Computed values

Rb2NiBr6 (Fm-3m, no. 225)
functional: PBEsol, Reuss's bound at 300 K
PBEsol-calculated K_Reuss at 300 K: 10.3 GPa

LiCo(CO3)2 (P-31c, no. 163)
functional: PBEsol, Reuss's bound at 300 K
PBEsol-calculated K_Reuss at 300 K: 70 GPa

LaEuHf3N5 (R3m, no. 160)
functional: PBEsol, Reuss's bound at 300 K
PBEsol-calculated K_Reuss at 300 K: 197.4 GPa

RhNbO4 (Imma)
functional: PBEsol, Reuss's bound at 300 K
PBEsol-calculated K_Reuss at 300 K: 202 GPa

ThUPdPt5 (P4/mmm, no. 123)
functional: PBEsol, Reuss's bound at 300 K
PBEsol-calculated K_Reuss at 300 K: 193.7 GPa

Ti4VSi3 (I4/mcm)
functional: PBEsol, Reuss's bound at 300 K
PBEsol-calculated K_Reuss at 300 K: 158 GPa

TiSnS3 (Pnma, no. 62)
functional: PBEsol, Reuss's bound at 300 K
PBEsol-calculated K_Reuss at 300 K: 30 GPa

YB4 (P4/mbm, no. 127)
functional: PBEsol, Reuss's bound at 300 K
PBEsol-calculated K_Reuss at 300 K: 177.1 GPa
expt.: bulk modulus = 185 GPa (powder, high-pressure X-ray diffraction)

Mg4Ni6SiP (R-3m, no. 166)
functional: PBEsol, Reuss's bound at 300 K
PBEsol-calculated K_Reuss at 300 K: 134 GPa

EuTiNb2N4 (P-3m1, no. 164)
functional: PBEsol, Reuss's bound at 300 K
PBEsol-calculated K_Reuss at 300 K: 255 GPa

cinnabar-type HgTe
functional: PBEsol, Reuss's bound at 300 K
PBEsol-calculated K_Reuss at 300 K: 27 GPa
expt.: HgTe (4-coordinated): bulk modulus = 42.3 GPa

zinc-blende MgSe (F-43m)
functional: PBEsol, Reuss's bound at 300 K
PBEsol-calculated K_Reuss at 300 K: 46.5 GPa
expt.: MgSe (Fm-3m): bulk modulus = 62.8 GPa (powder, energy-dispersive X-ray diffraction under pressure)

Sc2NiPt (Fm-3m, no. 225)
functional: PBEsol, Reuss's bound at 300 K
PBEsol-calculated K_Reuss at 300 K: 130 GPa

Na2TaNbO6 (R3, no. 146)
functional: PBEsol, Reuss's bound at 300 K
PBEsol-calculated K_Reuss at 300 K: 66.7 GPa

BaPbAu4S4 (C2, no. 5)
functional: PBEsol, Reuss's bound at 300 K
PBEsol-calculated K_Reuss at 300 K: 24 GPa

YAlTeO6 (P312, no. 149)
functional: PBEsol, Reuss's bound at 300 K
PBEsol-calculated K_Reuss at 300 K: 151 GPa